First-principles data

Bi3SbGe2O10 (space group P1) by MACE-MPA-0+D3(BJ) (machine-learned potential) => average volume per atom 15 Å^3/atom
PbClI (space group P4/nmm) by r²SCAN+rVV10 => average volume per atom 30 Å^3/atom
PdSrGe3 (space group Fmm2) by DFT (r2SCAN) => average volume per atom 21 Å^3/atom
LiAgPbMnCl6 (space group R3) by DFT (r2SCAN) => average volume per atom 25 Å^3/atom
VB (space group P21/m) by DFT (r2SCAN) => average volume per atom 9 Å^3/atom [experiment: VB (Cmcm): volume = 9.16 Å³/atom (295 K, diffraction)]
Hg2CuBSe4 (space group C2) by DFT-PBEsol => average volume per atom 22 Å^3/atom
Zn4Sr2GeSi3 (space group P-4m2) by DFT-PBEsol => average volume per atom 19 Å^3/atom
rock-salt NaBr (space group Fm-3m) by PET-OMat-S (machine-learned potential) => average volume per atom 27 Å^3/atom [experiment: volume = 26.65 Å³/atom (305 K, diffraction)]